Computed values

Calculations on Cd4MgO5 in R3m with SevenNet-l3i5+D3(BJ) (machine-learned potential) yield a cell volume per atom of 15.8 Å^3/atom.

Calculations on VAlRbO4 in Cm with r2SCAN yield a magnetic moment of 0.00 μB/atom.

Calculations on AlBe in P-6m2 with LDA yield a cell volume per atom of 12.3 Å^3/atom.

With r2SCAN, we obtain for ZrGeO4 in Pmn21 (+3% biaxial strain in the (100) plane) a hole effective mass mh* harmonically averaged over directions of 1.997 m0, a strain-induced change in total energy of 21.28 meV/atom and a half-trace of the in-plane stress tensor (compression negative) of 10.09 GPa.

Calculations on CaCu5-type Co5Y (uniaxial [0001] strain of -2.25%) with r2SCAN yield a magnetic moment of 1.29 μB/atom. When Co5Y (P6/mmm) is measured, the net moment is 1.4 μB/atom (at 4 K, by SQUID magnetometry, on a single crystal).

With r2SCAN, we obtain for SnCrLiO4 in Imma a magnetic moment of 0.00 μB/atom.

With SevenNet-l3i5 (machine-learned potential), we obtain for LiBSiSe4 in I-4 a Voigt–Reuss–Hill shear modulus of 17.45 GPa, a VRH Young's modulus of 43.86 GPa, an elastic tensor component C11 of 51.02 GPa, an elastic tensor component C12 of 11.32 GPa, an elastic tensor component C13 of 25.07 GPa and an elastic tensor component C33 of 46.94 GPa.

With PET-OMat-S (machine-learned potential), we obtain for Ta3Si5 in Pmmm (remark: without LO-TO splitting) a maximum zone-center phonon frequency (no LO-TO splitting) of 403 cm-1.

With MACE-MPA-0 (machine-learned potential), we obtain for SnSi4C3Ge2 in P3m1 a lowest optical-branch frequency at the BZ center (negative for an imaginary mode) of 19.12 cm-1.

With HSE06, we obtain for dreyerite (bismuth vanadium tetraoxide) (pressure: 6 GPa) a calculated energy band gap of 3.38 eV.

Calculations on tetragonal Mo5Si3 in I4/mcm (+1.5% biaxial strain in the (110) plane) with PBEsol yield a calculated energy band gap of 0.00 eV. In the lab, unstrained Mo5Si3 (I4/mcm) shows a band gap of 0 eV (metallic, no gap).

Calculations on CsYHgSe3 in Cmcm with LDA yield a conduction-band effective mass of 0.20 m0.

With PBE+D3(BJ), we obtain for GaNaSeTe in R3m a formation energy from the elements of -0.16 eV atom⁻¹.

With HSE06@PBE, we obtain for tungstia (WO3) in Cmcm a calculated energy band gap of 3.14 eV. In the lab, WO3 (phase not stated) shows a band gap of 2.8 eV (orthorhombic).

Calculations on MoSSe in P-6m2 (biaxially strained by +3% in the (0001) plane, cell otherwise fixed) with GLLB-SC yield a calculated minimum direct band gap of 0.599 eV.

Calculations on Zn2PI in P3m1 with PBEsol yield a calculated minimum direct band gap of 0.732 eV.